{"formula": "hcp Cd", "sg": "P63/mmc, No. 194", "case": "4 GPa", "xc": "PBEsol", "volume [Å³/atom]": 19.8, "observed": "Cd (P63/mmc) at ambient pressure: volume = 21.59 Å³/atom (diffraction)"}
{"formula": "RhHfGe", "sg": "P-62m, No. 189", "case": "+2% [0001] uniaxial strain", "xc": "MACE-MPA-0 (machine-learned potential)", "volume [Å³/atom]": 16.7}
{"formula": "Nb2AsP", "sg": "Pc, No. 7", "xc": "r²SCAN", "volume [Å³/atom]": 16.7}
{"formula": "IrNa4O4", "sg": "I4/m, No. 87", "xc": "PBE", "volume [Å³/atom]": 13.6}
{"formula": "Bi2S3", "sg": "Pnma, No. 62", "case": "-2% [010] uniaxial strain", "xc": "PET-MAD-S 1.6+D3(BJ) (machine-learned potential)", "volume [Å³/atom]": 24.8, "observed": "unstrained Bi2S3 (Pnma): volume = 25.36 Å³/atom (diffraction)"}
{"formula": "Cs2LiGaH4F2", "sg": "C2/m", "xc": "PBEsol", "volume [Å³/atom]": 15.8}
{"formula": "Ge3Si3N8", "sg": "C2, No. 5", "case": "-0.5% [100] uniaxial strain", "xc": "PET-MAD-S 1.6 (machine-learned potential)", "volume [Å³/atom]": 10.3}
{"formula": "cubic AlN", "sg": "F-43m, No. 216", "xc": "LDA", "volume [Å³/atom]": 10.3, "observed": "AlN (P63mc): volume = 10.43 Å³/atom (diffraction)"}
{"formula": "InSb", "case": "-1.2% [111] uniaxial strain", "xc": "PBE", "volume [Å³/atom]": 36.3, "observed": "unstrained InSb (F-43m): volume = 33.85 Å³/atom (diffraction)"}
{"formula": "Zr4HfN5", "sg": "R-3m, No. 166", "case": "+1.5% [0001] uniaxial strain", "xc": "PBE", "volume [Å³/atom]": 12.1}
{"formula": "Cr3Si-type Nb3Si", "case": "6 GPa", "xc": "PBEsol", "volume [Å³/atom]": 15.7, "observed": "Nb3Si (Pm-3m) at ambient pressure: volume = 18.79 Å³/atom (diffraction)"}
{"formula": "Hg2Au2Ca3Sr3", "sg": "Amm2, No. 38", "case": "ε_biax = -1% in the (001) plane", "xc": "PET-OMAD-S (machine-learned potential)", "volume [Å³/atom]": 30.1}
{"formula": "RuLaBa2O6", "sg": "C2/m, No. 12", "xc": "PBEsol", "volume [Å³/atom]": 15.4, "observed": "RuLaBa2O6 (P-1): volume = 15.59 Å³/atom (diffraction)"}
{"formula": "Li2EuNdSi3", "sg": "Cmcm", "xc": "PBE+U", "volume [Å³/atom]": 20.7}
{"formula": "AlIn2Sb3", "sg": "I-4m2, No. 119", "xc": "LDA", "volume [Å³/atom]": 31.4}
{"formula": "AlGaIn2N4", "sg": "Pm, No. 6", "xc": "PBE", "volume [Å³/atom]": 13.4}